{"formula": "SnPbSi2CGe3", "sg": "Cm", "xc": "DFT-LDA", "volume per atom [Å³/atom]": 20.9}
{"formula": "Al4 Ge1 O8", "sg": "C2/m, no. 12", "case": "ε_[100] = +2%, uniaxial", "xc": "r2SCAN meta-GGA", "remark": "without LO-TO splitting", "highest-frequency Γ mode without LO–TO splitting [cm⁻¹]": 910}
{"formula": "Br1 Cl1 H2 Na4", "sg": "P2/m, no. 10", "case": "under an applied pressure of 6 GPa", "xc": "r2SCAN meta-GGA", "volume per atom [Å³/atom]": 16.3}
{"formula": "K2 O4 W1", "sg": "Fd3̄m, no. 227", "xc": "r2SCAN meta-GGA", "reciprocal of the direction-averaged inverse hole effective mass [mₑ]": 3.054}
{"formula": "Al2 Zr1", "sg": "P6/mmm, no. 191", "case": "ε_[11̄00] = -3%, uniaxial", "xc": "r2SCAN meta-GGA", "remark": "doubtful", "strain-induced change in total energy [meV/atom]": 10.02}
{"formula": "ordered MoSe₁.₅Te₀.₅", "sg": "P6̄m2, no. 187", "xc": "evGW@r2SCAN", "calculated band-gap energy [eV]": 1.15, "measured": "MoSe1.5Te0.5 (alloy, P63/mmc): optical gap = 1.42 eV (1 layer, photoluminescence peak)"}
{"formula": "Ba1 N6", "sg": "Fddd, no. 70", "xc": "B3LYP+SOC", "calculated band-gap energy [eV]": 5.27}
{"formula": "TiSi2C3", "sg": "I-4m2", "xc": "MACE-MPA-0+D3(BJ) (machine-learned potential)", "volume per atom [Å³/atom]": 11.1}
{"formula": "Lu4 O9 Sr3", "sg": "R3, no. 146", "xc": "HSE06 hybrid DFT", "cell length a [angstrom]": 5.868, "lattice parameter c [angstrom]": 24.80, "calculated density [g/cm³]": 7.455, "average nearest-neighbor distance ⟨dNN⟩ [angstrom]": 2.234}
{"formula": "Cu1 Fr2 I6 Mo1", "sg": "Fm3̄m, no. 225", "xc": "PBE0", "remark": "not the ground state; doubtful: the step to a band edge, which was taken from another method's bands, may not hold here", "calculated band-gap energy [eV]": 2.12}
{"formula": "Sc4Se3SCl4", "sg": "Fmm2", "case": "+1% biaxial strain in the (001) plane", "xc": "LAK", "calculated band-gap energy [eV]": 2.05}
{"formula": "Al3AsSb2", "sg": "P3m1", "xc": "DFT-LDA", "calculated band-gap energy [eV]": 0.38}
{"formula": "As1 In1 O4", "sg": "Cmcm, no. 63", "xc": "DFT (PBEsol)", "bulk elastic modulus [GPa]": 76}
{"formula": "ordered In₀.₂Ga₀.₈P", "sg": "R3m, no. 160", "case": "ε_[0001] = +2%, uniaxial", "xc": "r2SCAN meta-GGA", "volume per atom [Å³/atom]": 21.6}
{"formula": "Mg1 O3 Ti1", "sg": "C2/m, no. 12", "xc": "PET-MAD-S 1.6 (machine-learned potential)", "bulk elastic modulus [GPa]": 116, "measured": "Mg1 O3 Ti1 (R-3): bulk modulus = 161 GPa (single crystal, high-pressure single-crystal X-ray diffraction)"}
{"formula": "Br5 Cs2 Mo1 O1", "sg": "I4mm, no. 107", "xc": "mBEEF", "heat of formation [eV/atom]": -1.62}